Calculations on Pb2MoO5 [C2/m] with DFT-PBE yield a volume of 18.6 Å³ per atom. Measurements on it find a volume of 16.98 Å³/atom (diffraction). Calculations on GaNb7 [#229] with DFT-PBE yield a density of 8.40 g/cm³, an energy above competing phases of 41 meV/atom, a cohesive energy of 6.52 eV/atom and a states at Fermi level of 1.13 per eV per atom. With DFT (r2SCAN), we obtain for GdRbTe4 [#125] a bulk modulus of 28 GPa. Calculations on MnTh3Sb4N2 [#129] with DFT (r2SCAN) yield a largest atomic moment of 4.09 μB, a magnetisation of 0.00 T, a size of the spin polarisation at Fermi level of 0.0 % and a lead of parallel spins over the best other order of -309 meV per magnetic atom. Calculations on Cd2(CN2)Br2 [C2/m] with DFT (r2SCAN) yield a shear modulus of 10 GPa and a Young's modulus of 26 GPa. Calculations on K4CuO2I2 [Ibam] with r2SCAN+rVV10 yield a density of 3.25 g/cm³, an energy above competing phases of 63 meV/atom and a cohesive energy of 3.21 eV/atom. Calculations on α-MnC2O4·2H2O with r2SCAN+U+rVV10 yield a density of 2.45 g/cm³ and an energy above competing phases of 49 meV/atom. Calculations on Au2HfCaGe2 [#115] with DFT-PBE yield a computed band gap of 0.00 eV. With DFT (r2SCAN), we obtain for NaFeO(SO4) [C2/c] an energy of formation of -1.70 eV per atom. Calculations on TlLuP2O8 [#12] with hybrid DFT (HSE06) yield a net moment of 0.00 μB per atom. With DFT (r2SCAN), we obtain for spinel Fe2ZnO4 a bulk modulus of 183 GPa. As measured, it has a bulk modulus of 182.4 GPa (from ultrasonic elastic constants of Li et al.). Calculations on Ag2TeSe2S [P21/c] with HSEsol yield a net moment of 0.00 μB per atom.